Q: What does r²SCAN give for AgCrTiS4 (space group P2/m)?
A: The cell volume per atom is 19.1 A^3/atom.

Task: estimate the r²SCAN result for scandium protactinium vanadium oxide (ScPaVO₆) (space group C2).
Answer: cell volume per atom 12.2 A^3/atom

Q: What does r²SCAN give for Ti₅Ru₆In intermetallic (space group Immm)?
A: The cell volume per atom is 14.7 A^3/atom.

Task: estimate the r²SCAN result for EuTl₂Sn intermetallic (space group Cmcm).
Answer: cell volume per atom 28.4 A^3/atom

Task: estimate the r2SCAN+U result for nickel palladium fluoride (NiPdF₆) (space group Fm3̄m).
Answer: cell volume per atom 14.6 A^3/atom

Q: What does r²SCAN give for strontium copper plutonium sulfide (SrCuPuS₄) (space group P2₁/m)?
A: The cell volume per atom is 21.3 A^3/atom.

Q: What does r2SCAN+rVV10 give for MnC₆O₂N₆H₈ (space group C2/m)?
A: The cell volume per atom is 10.9 A^3/atom.

Task: estimate the r2SCAN+rVV10 result for WMo₂Te₄Se₂ (space group P3m1).
Answer: cell volume per atom 24.6 A^3/atom

Q: What does r2SCAN+rVV10 give for indium aluminum sulfide (In₄AlS₆) (space group Cc)?
A: The cell volume per atom is 25.3 A^3/atom.

Task: estimate the r²SCAN result for cobalt rhodium selenide (CoRhSe₄) (space group P2₁/c).
Answer: cell volume per atom 17.9 A^3/atom

Task: estimate the r2SCAN+U+rVV10 result for Cu₃O₂(AsF₆) (space group C2/m).
Answer: cell volume per atom 13.2 A^3/atom

Task: estimate the r2SCAN+rVV10 result for thallium manganese vanadium selenide (Tl₂MnV₂Se₆) (space group C2/m).
Answer: cell volume per atom 24.2 A^3/atom

Task: estimate the r²SCAN result for Ba2Ca3Rh2 (space group C2/m).
Answer: cell volume per atom 32.7 A^3/atom

Task: estimate the r2SCAN+rVV10 result for Ba₈NiPd₂ intermetallic (space group C2/m).
Answer: cell volume per atom 47.1 A^3/atom

Q: What does r²SCAN give for MnPd7Te2 (space group I4/mmm)?
A: The cell volume per atom is 17.8 A^3/atom.

Task: estimate the r2SCAN+rVV10 result for rubidium thallium mercury chloride (RbTlHg₂Cl₆) (space group C2/c).
Answer: cell volume per atom 29.4 A^3/atom

Q: What does r²SCAN give for PbPdIO₆ (space group C2)?
A: The cell volume per atom is 14.5 A^3/atom.

Task: estimate the r²SCAN result for PdCu₂Zn intermetallic (space group I4̄m2).
Answer: cell volume per atom 12.8 A^3/atom

Task: estimate the r²SCAN result for PrP₃O₉·3H₂O (space group P6̄).
Answer: cell volume per atom 10.8 A^3/atom

Task: estimate the r²SCAN result for K₃SeF₇ (space group P4/mbm).
Answer: cell volume per atom 16.3 A^3/atom

Q: What does r²SCAN give for rubidium triborate (space group P2₁2₁2₁)?
A: The cell volume per atom is 12.5 A^3/atom.
Experiment gives it a volume of 12.39 Å³/atom (diffraction).

Q: What does r2SCAN+rVV10 give for ZnAl2Te4 (space group Fd-3m)?
A: The cell volume per atom is 27.2 A^3/atom.

Q: What does r2SCAN+rVV10 give for NaNbOCl₄ (space group C2)?
A: The cell volume per atom is 22.6 A^3/atom.

Task: estimate the r²SCAN result for palladium zinc arsenide (Pd₆ZnAs₂) (space group C2/m).
Answer: cell volume per atom 15.1 A^3/atom

Task: estimate the r2SCAN+rVV10 result for Sr2Pd3PtBi4 (space group P-4m2).
Answer: cell volume per atom 25.2 A^3/atom

Q: What does r2SCAN+rVV10 give for SrRhSb (space group P21/c)?
A: The cell volume per atom is 25.6 A^3/atom.

Q: What does r²SCAN give for RaSeF₆ (space group R3̄m)?
A: The cell volume per atom is 15.7 A^3/atom.

Q: What does r²SCAN give for Li₄Yb(BO₃)₂ (space group Pnnm)?
A: The cell volume per atom is 10.0 A^3/atom.

Task: estimate the r²SCAN result for VNi6Pt2 (space group C2/m).
Answer: cell volume per atom 11.9 A^3/atom

Task: estimate the r²SCAN result for tantalum rhodium antimonide (Ta₆RhSb) (space group Pm3̄).
Answer: cell volume per atom 17.7 A^3/atom

Task: estimate the r²SCAN result for EuHfSi₂O₇ (space group C2).
Answer: cell volume per atom 12.8 A^3/atom

Q: What does r²SCAN give for Co13Ni16 (space group I-43m)?
A: The cell volume per atom is 10.8 A^3/atom.